Calculated properties

RbLi4La (P6/mmm) / PBEsol (remark: without LO-TO splitting) / highest-frequency Γ mode without LO–TO splitting: 309 cm⁻¹
ordered SrHf0.5Ti0.5O3 (Amm2) / MACE-MPA-0 (machine-learned potential) (remark: without LO-TO splitting) / highest-frequency Γ mode without LO–TO splitting: 778 cm⁻¹
Ni3Co3Sn2 (Pmm2) / PET-OMat-S (machine-learned potential) (remark: without LO-TO splitting) / highest-frequency Γ mode without LO–TO splitting: 253 cm⁻¹
TiF2Br2 (Cmmm), -0.8% biaxial strain in the (010) plane / MACE-MPA-0+D3(BJ) (machine-learned potential) (remark: without LO-TO splitting) / highest-frequency Γ mode without LO–TO splitting: 386 cm⁻¹
chalcopyrite copper gallium selenide, -0.5% uniaxial strain along [110] / MACE-MPA-0 (machine-learned potential) (remark: without LO-TO splitting) / highest-frequency Γ mode without LO–TO splitting: 224 cm⁻¹; vs measured: unstrained CuGaSe2 (I-42d): highest zone-centre phonon = 257 cm⁻¹ (polarised infrared reflectivity)
chalcopyrite AGS, +2% biaxial strain in the (001) plane / PBE (remark: without LO-TO splitting) / highest-frequency Γ mode without LO–TO splitting: 342 cm⁻¹; vs measured: unstrained AgGaS2 (I-42d): highest zone-centre phonon = 368.3 cm⁻¹ (E(TO) mode)
rhombohedral KNbO3 (R3m) / PBE (remark: without LO-TO splitting) / highest-frequency Γ mode without LO–TO splitting: 586 cm⁻¹; vs measured: highest zone-centre phonon = 600 cm⁻¹ (A1(TO) frequency)
ordered In0.25Sc0.25Al0.5N (P3m1), at 3 GPa / r2SCAN (remark: without LO-TO splitting) / highest-frequency Γ mode without LO–TO splitting: 788 cm⁻¹
sulvanite-type copper niobium sulfide / LDA (remark: without LO-TO splitting) / highest-frequency Γ mode without LO–TO splitting: 442 cm⁻¹; vs measured: highest zone-centre phonon = 440 cm⁻¹ (infrared reflectivity)
SnO (Pmn21), -0.5% uniaxial strain along [001] / PET-OMat-S+D3(BJ) (machine-learned potential) (remark: without LO-TO splitting) / highest-frequency Γ mode without LO–TO splitting: 464 cm⁻¹
LiBiHfTiO6 (F-43m) / PBEsol (remark: without LO-TO splitting) / highest-frequency Γ mode without LO–TO splitting: 897 cm⁻¹
zinc-blende MnSe (F-43m) / AM05 (remark: not the ground state; without LO-TO splitting) / highest-frequency Γ mode without LO–TO splitting: 204 cm⁻¹
Fe2CoNi (Pmma) / SevenNet-l3i5 (machine-learned potential) (remark: without LO-TO splitting) / highest-frequency Γ mode without LO–TO splitting: 272 cm⁻¹
BaPbSn2O6 (P4/mmm) / PBE (remark: without LO-TO splitting) / highest-frequency Γ mode without LO–TO splitting: 681 cm⁻¹
BaScGeH (P-6m2) / PBEsol (remark: without LO-TO splitting) / highest-frequency Γ mode without LO–TO splitting: 738 cm⁻¹
marcasite-type nickel diantimonide, -0.8% biaxial strain in the (010) plane / PET-MAD-S 1.6 (machine-learned potential) (remark: without LO-TO splitting) / highest-frequency Γ mode without LO–TO splitting: 240 cm⁻¹
LiBiO2 (P-6m2) / PBE+D3(BJ) (remark: without LO-TO splitting) / highest-frequency Γ mode without LO–TO splitting: 362 cm⁻¹
CoPtPdNi (Pm) / EAM (force field) (remark: without LO-TO splitting) / highest-frequency Γ mode without LO–TO splitting: 259 cm⁻¹
AgAlSeS (I212121) / vdW-DF-cx (remark: without LO-TO splitting) / highest-frequency Γ mode without LO–TO splitting: 431 cm⁻¹
delafossite copper(I) aluminate (R-3m) / PBE (remark: without LO-TO splitting) / highest-frequency Γ mode without LO–TO splitting: 731 cm⁻¹; vs measured: highest zone-centre phonon = 767.2 cm⁻¹ (rhombohedral delafossite, Raman spectroscopy)
ordered Hf0.75Zr0.25S2 (P-4m2) / PBE (remark: without LO-TO splitting) / highest-frequency Γ mode without LO–TO splitting: 372 cm⁻¹
zinc-blende InP (F-43m), +3% biaxial strain in the (001) plane, other dimensions held / PBEsol (remark: without LO-TO splitting) / highest-frequency Γ mode without LO–TO splitting: 276 cm⁻¹; vs measured: InP (F-43m): highest zone-centre phonon = 304 cm⁻¹ (at room temperature, by Raman scattering, on a single crystal)
zirconium oxysulfide (F-43m) / CHGNet 0.3.0 (machine-learned potential) (remark: without LO-TO splitting) / highest-frequency Γ mode without LO–TO splitting: 390 cm⁻¹
TiV2NbO8 (Pm) / PET-OMat-S (machine-learned potential) (remark: doubtful: it relaxed to a cell whose proportions differ from the given one's by over 8%; without LO-TO splitting) / highest-frequency Γ mode without LO–TO splitting: 855 cm⁻¹
Mg4S2SeTe (R3m) / PET-OMAD-S (machine-learned potential) (remark: without LO-TO splitting) / highest-frequency Γ mode without LO–TO splitting: 365 cm⁻¹
SnZnTe2 (P63mc) / PET-OMat-S (machine-learned potential) (remark: without LO-TO splitting) / highest-frequency Γ mode without LO–TO splitting: 176 cm⁻¹
Ge6TeS2Se3 (Cm) / PET-OMAD-S (machine-learned potential) (remark: without LO-TO splitting) / highest-frequency Γ mode without LO–TO splitting: 273 cm⁻¹
niobia (Pmmn), -2% uniaxial strain along [001] / CHGNet 0.3.0 (machine-learned potential) (remark: without LO-TO splitting) / highest-frequency Γ mode without LO–TO splitting: 821 cm⁻¹; vs measured: unstrained Nb2O5 (H, P2/m): highest zone-centre phonon = 995 cm⁻¹ (298 K)
TiAl (P-6m2), +1% biaxial strain in the (0001) plane / EAM (force field) (remark: without LO-TO splitting) / highest-frequency Γ mode without LO–TO splitting: 412 cm⁻¹
Na2Bi2S3Se (Imm2) / PET-OMat-S (machine-learned potential) (remark: without LO-TO splitting) / highest-frequency Γ mode without LO–TO splitting: 217 cm⁻¹
1T-platinum ditelluride / vdW-DF-cx (remark: without LO-TO splitting) / highest-frequency Γ mode without LO–TO splitting: 167 cm⁻¹
PtRu2GaAl2 (Cmmm) / PET-OMat-S (machine-learned potential) (remark: without LO-TO splitting) / highest-frequency Γ mode without LO–TO splitting: 325 cm⁻¹